Calculated properties

Formula & Space group & System & Theory & Remark & Result & expt. \\
\hline
Ge1 O6 Si2 & C222 & under 20 GPa pressure & HSE06@PBE & - & theoretical energy band gap 4.74 eV & - \\
Li4 O5 Te1 & P-1 & (010) biaxial strain, ε = -4.5% & PBE0@PBE & - & theoretical energy band gap 5.60 eV & - \\
Cd1 Cu2 Ge3 O6 & P4mm & - & MACE-MPA-0 (machine-learned potential) & doubtful: it includes the strain energy of another functional's geometry & heat of formation -0.87 eV atom⁻¹ & - \\
C3 Hf4 N1 & Pm-3m & - & DFT (PBEsol) & - & volumetric mass density 13.12 g/cm^3; average nearest-neighbor distance 2.295 Å; cell parameter a 4.590 Å; average of the 6 shortest interatomic distances from the Hf site 2.295 Å & - \\
Ba1 O6 Pb1 Ti2 & Amm2 & keeping the BaPbZr$_{2}$O$_{6}$ lattice & DFT (PBE) & - & CBM effective mass 1.32 mₑ & - \\
α-Ge$_{3}$N$_{4}$ & - & - & PBE+D3 & - & theoretical energy band gap 1.90 eV & - \\
Na2 Nb1 O6 Ta1 & R3 & - & DFT (PBEsol) & - & lowest q = 0 optical phonon frequency ν$_{opt}$ (minus sign if imaginary) 66.43 cm⁻¹; mean electronic dielectric constant ε$_{∞}$ 5.411; direction-averaged n(0) 2.326; linear birefringence (e-ray index minus o-ray index) -0.020 & - \\
Ba4 Hf1 Nb2 O12 Sn1 & P4/mmm & - & MACE-MPA-0 (machine-learned potential) & - & lowest q = 0 optical phonon frequency ν$_{opt}$ (minus sign if imaginary) 72.23 cm⁻¹ & - \\
Co4 Nb1 Ta1 & P-6m2 & - & MACE-MPA-0 (machine-learned potential) & - & heat of formation -0.19 eV atom⁻¹ & - \\
Co2 Fe3 Ni1 & P4/mmm & - & DFT (PBE) & without LO-TO splitting & ω$_{max}$(Γ) 257 cm⁻¹ & - \\
C1 N1 Ta4 & P31m & (0001) biaxial strain, ε = +1% & DFT (PBEsol) & - & mean atomic volume 13.5 Å^3/atom & - \\
NiAs-type SnCu & P6$_{3}$/mmc & - & DFT (PBE) & - & density of states within about 0.2 eV of the Fermi energy 0.343 states/eV per atom; Fermi velocity averaged over the Fermi surface 11.45 10⁵ m/s & - \\
fluorite ZrO$_{2}$ & - & under 8 GPa pressure & DFT (PBEsol) & - & mean atomic volume 10.4 Å^3/atom & ZrO2 (Fm-3m) at ambient pressure: volume = 11.34 Å³/atom (diffraction) \\
Mg3Hg3Se5S & Cm & +1.5% biaxial strain in the (001) plane & DFT (PBE) & - & mean atomic volume 28.6 Å^3/atom & - \\
RbC8 & Fddd & +2.4% uniaxial strain along [010], other dimensions held & PET-OMAD-S (machine-learned potential) & - & E$_{strained}$ − E$_{unstrained}$ 13.63 meV atom⁻¹; uniaxial stress σ (positive in tension) 13.44 GPa & - \\
Au2 Hg1 In1 & P-6m2 & under 0.5 GPa pressure & DFT (PBE) & - & mean atomic volume 22.8 Å^3/atom & - \\
Bi1 O3 Sc1 & P3m1 & - & DFT (PBE) & - & theoretical E$_{g}$^dir 1.426 eV & - \\
ZrSiC2 & P3m1 & +3% uniaxial strain along [1-100] & DFT (PBE) & - & lowest q = 0 optical phonon frequency ν$_{opt}$ (minus sign if imaginary) 40.64 cm⁻¹ & - \\
TaMoSeSTe2 & P3m1 & - & rev-vdW-DF2 & - & volumetric mass density 7.817 g/cm^3; average nearest-neighbor distance 2.603 Å; cell parameter a 3.456 Å; c 13.21 Å; average of the 6 shortest interatomic distances from the Ta site 2.687 Å & - \\
C3 Ge4 Pb1 & P3m1 & - & PET-OMAD-S (machine-learned potential) & - & Voigt–Reuss–Hill shear modulus 56.57 GPa; modulus of elasticity (Hill average) 141.9 GPa; elastic modulus C$_{11}$ 162.4 GPa; elastic modulus C$_{12}$ 59.94 GPa; elastic modulus C$_{13}$ 46.43 GPa; elastic modulus C$_{33}$ 244.6 GPa & - \\
B1 HfC & - & - & CHGNet 0.3.0 (machine-learned potential) & - & mean atomic volume 12.6 Å^3/atom & - \\
Al3 As2 Sb1 & Pm & - & DFT (PBE) & - & cell parameter a 7.219 Å; lattice parameter b 4.170 Å; c 10.19 Å; volumetric mass density 3.815 g/cm^3; average nearest-neighbor distance 2.511 Å; ∠(a, c) of the conventional cell 90.08 degrees & - \\
N4 Ti7 Zr1 & Amm2 & -3% [001] uniaxial strain & DFT (PBE) & - & lowest q = 0 optical phonon frequency ν$_{opt}$ (minus sign if imaginary) 70.72 cm⁻¹ & - \\
CuIn2Te4 & I-4 & -1% biaxial strain in the (100) plane & SCAN & - & theoretical energy band gap 0.00 eV & - \\
Pd1 Si2 Zr1 & Pmn2$_{1}$ & - & PET-OMat-S (machine-learned potential) & - & Voigt–Reuss–Hill shear modulus 52.97 GPa; modulus of elasticity (Hill average) 141.5 GPa; Poisson's ratio ν$_{H}$ in the Hill approximation 0.336; speed of sound (longitudinal, polycrystalline) 5.682 km s⁻¹; isotropic aggregate V$_{S}$ 2.826 km s⁻¹; elastic Debye temperature θ$_{D}$ 375.6 K & - \\
Co1 S2 & Pa-3 & - & hybrid DFT (HSE06) & - & net magnetic moment μ 0.33 μB per atom & saturation moment per atom = 0.3033 μB (pyrite, single crystal, magnetometry) \\
NbZrTi2O8 & I-4m2 & - & DFT (r2SCAN) & - & density of states within about 0.4 eV of the Fermi energy 0.118 states/eV per atom; spin polarization ratio near the Fermi energy 45.56 %; largest local spin magnetic moment μ$_{spin}$ 0.652 μB & - \\
4H-SiC & - & - & DFT-LDA & - & energy difference ΔE with respect to the R3m phase -0.39 meV atom⁻¹ & - \\
O5 Ta2 & Pmmn & (100) biaxial strain, ε = -1.5% & PW91 & - & directionally averaged hole effective mass (harmonic mean) 1.971 mₑ & - \\
Cr1 O5 Sr3 & I4/mcm & - & DFT (r2SCAN) & - & net magnetic moment μ 0.22 μB per atom & - \\
rhombohedral KNbO$_{3}$ & - & initialized in the R3c phase & DFT (PBE) & - & volumetric mass density 4.459 g/cm^3; average nearest-neighbor distance 2.071 Å; cell parameter a 5.735 Å; c 7.061 Å; smallest separation between any niobium atom and another atom 1.893 Å & KNbO3 (perovskite type): density = 4.62 g/cm³ (X-ray cell volume) \\
Mo1 Te4 W1 & P2$_{1}$/m & -3.6% [010] uniaxial strain & DFT-LDA & - & density of states within about 0.4 eV of the Fermi energy 0.338 states/eV per atom & - \\